First-principles data

[HSE06] Na2CuP in Cmcm, orthorhombic, under uniaxial strain of +2.4% in the [100] direction: calculated minimum direct energy gap = 1.465 eV
[r²SCAN+rVV10] titanium monoselenide in P6_3/mmc, hexagonal, +2.4% (0001) biaxial strain: density of states within about 0.2 eV of the Fermi energy = 0.778 states/eV per atom, average band velocity magnitude at EF = 2.544 10⁵ m/s, strain energy per atom = 10.25 meV atom⁻¹, average in-plane stress (tensile positive) = 3.757 GPa
[PBEsol] IrWO5 in Amm2: mean atomic volume = 13.0 Å^3/atom
[PBEsol] HfSSe, freestanding sheet (remark: without LO-TO splitting): highest Γ-point phonon frequency = 310 cm^-1
[TPSS] SnMgO2 in P2_1/m, monoclinic, -1.5% (001) biaxial strain: electron band mass = 0.60 m₀
[PBEsol] zirconium germanate in R-3m, rhombohedral, [1-100]–[0001] shear strain: +1.2% (remark: doubtful): hole effective mass mh* harmonically averaged over directions = 2.537 m₀
[r²SCAN] cubic perovskite rubidium lead bromide: electron band mass = 0.22 m₀
[PET-MAD-S 1.6+D3(BJ) (machine-learned potential)] 1T-hafnium disulfide, +2.4% (0001) biaxial strain: mean atomic volume = 23.1 Å^3/atom
[PBEsol] Cu3Au3Sn2 in P-6m2, hexagonal, +1.6% (10-10) biaxial strain: mean atomic volume = 16.6 Å^3/atom
[PBE] AlB7N8 in Cm, +3% biaxial strain in the (001) plane: distance from Al to its farthest first-shell neighbor = 1.839 Å, strain perpendicular to the (001) plane = -0.840 %
[PET-OMat-S (machine-learned potential)] SnGe3Se4 in C2/m, monoclinic, +0.5% (001) biaxial strain: mean atomic volume = 24.3 Å^3/atom
[Stillinger-Weber (force field)] CdZnSSe in Pmc2_1, orthorhombic, under uniaxial strain of +1.2% in the [010] direction: mean atomic volume = 23.8 Å^3/atom
[rSCAN] LiTlCl3 in Fm-3m, cubic: hole effective mass mh* harmonically averaged over directions = 0.598 m₀
[MACE-MPA-0 (machine-learned potential)] lithium hexafluoroniobate in R-3, rhombohedral (remark: doubtful): mean atomic volume = 16.3 Å^3/atom
[MACE-MPA-0+D3(BJ) (machine-learned potential)] CdHg2S3 in P3m1, trigonal: mean atomic volume = 25.8 Å^3/atom
[PET-OMAD-S (machine-learned potential)] MgZn5O6 in P31m, -1% biaxial strain in the (10-10) plane: strain energy per atom = 1.301 meV atom⁻¹, average in-plane stress (tensile positive) = -1.710 GPa
[r²SCAN] trinickel aluminide in P-3m1, trigonal (remark: doubtful): density of states within about 0.4 eV of the Fermi energy = 0.992 states/eV per atom
[LDA (VWN)] anatase TiO2 in I41/amd, -3% biaxial strain in the (110) plane: electron band mass = 0.52 m₀ [experiment: unstrained TiO2 (anatase, I41/amd): electron mass 1 m_e (smallest effective mass, slightly oxygen-deficient)]
[RPBE] niobium phosphide in Fm-3m, cubic (remark: doubtful: it includes the strain energy of another functional's geometry): ΔE (vs. I41md phase) = 393.4 meV atom⁻¹
[rVV10] strontium stannate in R-3, rhombohedral, under uniaxial strain of -2% in the [0001] direction: calculated bandgap = 2.75 eV [experiment: unstrained SrSnO3 (Pnma): band gap 4.0 eV (approximate value)]
[PET-OMat-S+D3(BJ) (machine-learned potential)] W4S5Se3 in Cm, monoclinic, Cm configuration, 45% heteroatomic pairs: formation energy from the elements = -0.80 eV per atom
[PET-OMAD-S (machine-learned potential)] CaCu5-type SrCu5: mean atomic volume = 15.3 Å^3/atom [experiment: volume 16.21 Å³/atom (diffraction)]
[LDA] Pb2Al in I4/mmm, tetragonal: mean atomic volume = 25.6 Å^3/atom
[PBE] ZrTiO4 in Pmn21, +2% biaxial strain in the (001) plane: calculated minimum direct energy gap = 3.216 eV [experiment: unstrained ZrTiO4 (alloy, Pbcn): band gap 3.65 eV (diffuse reflectance at room temperature)]
[r²SCAN] Cd3Se2Te in P3m1, +2% biaxial strain in the (0001) plane: strain perpendicular to the (0001) plane = -1.690 %
[LDA] Ga4TeSe2S in R3m, rhombohedral: electron band mass = 0.09 m₀
[PBEsol+D3] Ga6P3As2Sb in P1, triclinic: electron band mass = 0.06 m₀
[PBE+D3(BJ)] Bi2O2Se in I4/mmm (remark: without LO-TO splitting): highest Γ-point phonon frequency = 438 cm^-1
[LDA] GeSi3C3Sn in P3m1, trigonal: mean atomic volume = 13.6 Å^3/atom
[LDA] ZnGeN2 in R3m, -1.6% biaxial strain in the (0001) plane: lowest optical phonon frequency at Γ (imaginary shown as negative) = 120.5 cm^-1
[PBEsol] Ga5Al5C6As2 in P3m1: density of states within about 0.4 eV of the Fermi energy = 0.113 states/eV per atom
[LDA] Cd6ZnS7 in I-4m2, tetragonal, -3% equibiaxial strain in (110), other strain components zero: electron band mass = 0.13 m₀